Simulation summary

Compound & Symmetry & System & Theory & Result & experiment \\
\hline
ScNi6AsP3 & P-6m2 & +1.2% uniaxial strain along [0001] & DFT-PBE & lattice constant a 6.681 Å; lattice constant c 3.594 Å; density 6.753 g/cm³; mean distance to the nearest neighbour 2.323 Å; shortest distance from Ni to its first shell of neighbours 2.195 Å; longest distance from Ni to its first shell of neighbours 2.777 Å & - \\
Nd-Fe-Sn compound NdFeSn4 & I4/mcm, #140 & - & DFT-PBE & lattice constant a 6.593 Å; lattice constant c 13.77 Å & - \\
Ga2Al2PAs3 & Cm & +1% uniaxial strain along [100] & DFT-PBEsol & lattice constant a 13.30 Å; lattice constant b 3.969 Å; lattice constant c 6.858 Å; density 4.189 g/cm³; mean distance to the nearest neighbour 2.414 Å; shortest distance from P to its first shell of neighbours 2.380 Å & - \\
hafnium zirconium chromium nitride (Hf2ZrCr2N5) & R3m, #160 & +0.5% isotropic strain within the (0001) plane & DFT-PBEsol & lattice constant a 3.132 Å; lattice constant c 36.61 Å; density 9.968 g/cm³; mean distance to the nearest neighbour 2.154 Å; shortest distance from Zr to its first shell of neighbours 2.239 Å; longest distance from Zr to its first shell of neighbours 2.275 Å & - \\
Ni-Au-Sn compound Ni3Au3Sn2 & Pm, #6 & - & DFT-PBEsol & lattice constant a 5.492 Å; lattice constant b 4.228 Å; lattice constant c 5.526 Å; density 13.53 g/cm³; mean distance to the nearest neighbour 2.607 Å; β of the conventional cell 106.2 ° & - \\
cesium platinum gold oxide (Cs2PtAuO6) & Fm-3m, #225 & P = 10 GPa & DFT-PBE & lattice constant a 8.227 Å; density 8.991 g/cm³; mean distance to the nearest neighbour 2.171 Å; shortest distance from Pt to its first shell of neighbours 1.963 Å; longest distance from Pt to its first shell of neighbours 1.963 Å; change in volume -9.862 % & - \\
Fe3CoPtNi & P4mm & - & DFT-PBEsol & lattice constant a 2.971 Å; lattice constant c 8.056 Å; density 11.22 g/cm³; mean distance to the nearest neighbour 2.455 Å & - \\
ScLuAl2O6 & Pmma & - & DFT-PBE & lattice constant a 7.493 Å; lattice constant b 5.187 Å; lattice constant c 5.118 Å; density 6.175 g/cm³; mean distance to the nearest neighbour 1.942 Å; shortest distance from O to its first shell of neighbours 1.877 Å & - \\
nickel arsenide (NiAs2) & C2/c, #15 & - & DFT (LDA) & lattice constant a 6.540 Å; lattice constant b 5.882 Å; lattice constant c 5.892 Å; density 6.920 g/cm³; mean distance to the nearest neighbour 2.266 Å; β of the conventional cell 118.0 ° & NiAs2 (rammelsbergite, Pnnm): density 7.1 g/cm³ (specific gravity of natural mineral, ±0.1) \\
CoPdGe2 & Pmn21 & +1.5% uniaxial strain along [100] & DFT-PBEsol & lattice constant a 3.453 Å; lattice constant b 5.457 Å; lattice constant c 6.071 Å; density 9.018 g/cm³; mean distance to the nearest neighbour 2.383 Å; shortest distance from Pd to its first shell of neighbours 2.376 Å & - \\
AgSnTeSe & R3m, #160 & - & DFT-PBE & lattice constant a 4.194 Å; lattice constant c 20.28 Å; density 6.983 g/cm³; mean distance to the nearest neighbour 2.905 Å & - \\
cobalt vanadium oxide (CoV2O6) & C2/m, #12 & - & DFT-PBEsol & lattice constant a 9.827 Å; lattice constant b 3.254 Å; lattice constant c 6.971 Å; density 3.825 g/cm³; mean distance to the nearest neighbour 1.726 Å; β of the conventional cell 90.12 ° & a = 9.229, b = 3.503, c = 6.597 Å (4 K, neutron powder diffraction, on the paper's own axes) \\
scandium fluoride (ScF3) & P-3m1, #164 & P = 12 GPa & DFT-PBEsol & lattice constant a 3.564 Å; lattice constant c 3.946 Å; density 3.900 g/cm³; mean distance to the nearest neighbour 2.049 Å; mean distance from the Sc site to its 8 nearest neighbours 2.087 Å & ScF3 (rhombohedral) at ambient pressure: density 2.5 g/cm³ \\
Si2GeSn & Cm & +1% uniaxial strain along [100] & DFT-PBEsol & lattice constant a 17.89 Å; lattice constant b 3.986 Å; lattice constant c 8.229 Å; density 4.321 g/cm³; mean distance to the nearest neighbour 2.436 Å; shortest distance from Si to its first shell of neighbours 2.336 Å & - \\
Sc2InAl2N5 & Imm2 & Imm2 order with 68% unlike pairs & DFT-r2SCAN & lattice constant a 3.076 Å; lattice constant b 4.436 Å; lattice constant c 15.44 Å; density 5.184 g/cm³; mean distance to the nearest neighbour 2.124 Å & - \\
MoSSe & P3m1, #156 & -0.5% isotropic strain within the (0001) plane & PBE+D3(BJ) & lattice constant a 3.195 Å; lattice constant c 24.83 Å; density 6.264 g/cm³; mean distance to the nearest neighbour 2.451 Å; shortest distance from Se to its first shell of neighbours 2.512 Å; longest distance from Se to its first shell of neighbours 2.521 Å & MoSSe (P3m1): a = 3.25 Å (film, 1 layer, 13 K, STM height profile) \\